DFT results

Task: estimate the r2SCAN+rVV10 result for GeSeS [I2_12_12_1, orthorhombic].
Answer: cell volume per atom 25.2 A^3/atom

Task: estimate the HSE06+D3 result for Rb11SbTe4 [I4/m].
Answer: cell volume per atom 45.5 A^3/atom

Q: What does r²SCAN give for Cu27Pb2Sn24Sb4 [C2/m, monoclinic]?
A: The cell volume per atom is 19.4 A^3/atom.

Q: What does r2SCAN+rVV10 give for Ba2CeN2 [R-3m]?
A: The cell volume per atom is 25.2 A^3/atom.

In experiments on Ti (P63/mmc), the volume is 17.66 Å³/atom (diffraction).
Task: estimate the PBEsol result for Ti (titanium) [P6/mmm, hexagonal].
Answer: cell volume per atom 16.5 A^3/atom

As measured, As2Se3 (P21/c) has a volume of 25.62 Å³/atom (diffraction).
Task: estimate the r2SCAN+rVV10 result for monoclinic As2Se3 [P21/c].
Answer: cell volume per atom 26.1 A^3/atom

Q: What does HSE06 give for Ga2SiO5 [Pnma, orthorhombic]?
A: The cell volume per atom is 11.3 A^3/atom.

Q: What does r²SCAN give for NaBaSb [P-62m]?
A: The cell volume per atom is 35.5 A^3/atom.